Calculated properties

Compound & Space group & Case & Theory & Remark & Result & observed \\
\hline
CdPt₅Pd₂ & I4/mmm & strained +1.8% in shear between [001] and [100] & HSE06 & - & DOS near E_F (about ±0.2 eV) 0.659 states/eV per atom; shear stress 1.188 GPa & - \\
PtFe & R3̄m & - & r²SCAN & - & theoretical density 14.89 g/cm3; avg. NN distance r_NN 2.681 Å; lattice parameter along the a axis 2.730 Å; cell parameter along the c axis 13.01 Å; mean bond length between the Fe site and its 12 nearest neighbours 2.705 Å & PtFe (tetraferroplatinum, tetragonal, P4/mmm): density 15.16 g/cm³ \\
LiNbO3-type MgTiO3 & R3c & +2.25% uniaxial strain along [1-100] & LDA & - & computed bandgap energy 3.42 eV & unstrained MgTiO3 (geikielite, R-3): band gap 3.7 eV \\
Au₂NiSn & P4/nmm & - & PET-OMat-S (machine-learned potential) & - & lowest optical phonon frequency at Γ (imaginary shown as negative) 15.85 cm^-1 & - \\
Ca₈Pt & Fm3̄m & - & r²SCAN & doubtful & DOS near E_F (about ±0.2 eV) 0.853 states/eV per atom & - \\
LiCu₃ & Pm3̄m & - & LDA & doubtful: the k-mesh, or the interpolation on it, may be too coarse & DOS near E_F (about ±0.2 eV) 0.346 states/eV per atom; mean Fermi speed 7.511 10⁵ m/s & - \\
RbZnCO3F & P-6m2 & - & LDA & - & computed E_g (direct) 0.787 eV & - \\
InFeGaF₆ & C2 & parallel spin alignment & WC & - & cell volume per atom 16.0 Å3/atom & - \\
Nb₅Ir₄Pd & P4/mmm & +2% [001] uniaxial strain & r²SCAN & - & lattice parameter along the a axis 2.835 Å; cell parameter along the c axis 19.97 Å; theoretical density 13.86 g/cm3; avg. NN distance r_NN 2.803 Å; shortest Ir–neighbor distance in the first coordination shell 2.781 Å; longest center-to-vertex distance in the Ir coordination polyhedron 2.835 Å & - \\
C2N2Te3 & Pnma & +3.6% biaxial strain in the (100) plane & r²SCAN+D3(BJ) & - & cell volume per atom 26.7 Å3/atom & - \\
C₆H₆N₂OS₂ & P2₁ & - & AK13 & doubtful & directionally averaged hole effective mass (harmonic mean) 8.354 mₑ & - \\
manganese aluminum boride MAB phase & - & (001) plane strained biaxially by +2.4%, remaining dimensions unchanged & HSE06 & doubtful: the cell isn't fully relaxed & computed bandgap energy 0.00 eV & unstrained Mn2AlB2 (Cmmm): band gap 0 eV (metallic, no gap) \\
Ba₄SO₃ & P4̄3m & - & revTPSS & - & formation energy -2.31 eV atom⁻¹ & - \\
BaCo2Si & Pmmn & - & MACE-MPA-0 (machine-learned potential) & - & compression modulus 66 GPa & - \\
AlBN2 & R3m & - & PBEsol & - & lowest optical phonon frequency at Γ (imaginary shown as negative) 300.7 cm^-1 & - \\
MnRu₄Pb₃ & I4/mmm & (001) plane strained biaxially by +1.6%, remaining dimensions unchanged & HISS & - & DOS near E_F (about ±0.4 eV) 0.323 states/eV per atom; maximum spin magnetic moment on a single atom 4.495 μB & - \\